Mo2SeTe3 (P3m1), -0.75% biaxial strain in the (0001) plane; HSE06; calculated minimum direct band gap 1.286 eV
rock salt strontium selenide; optB88-vdW; calculated minimum direct band gap 3.108 eV; vs measured: smallest direct gap 4.47 eV (single crystal, optical spectra)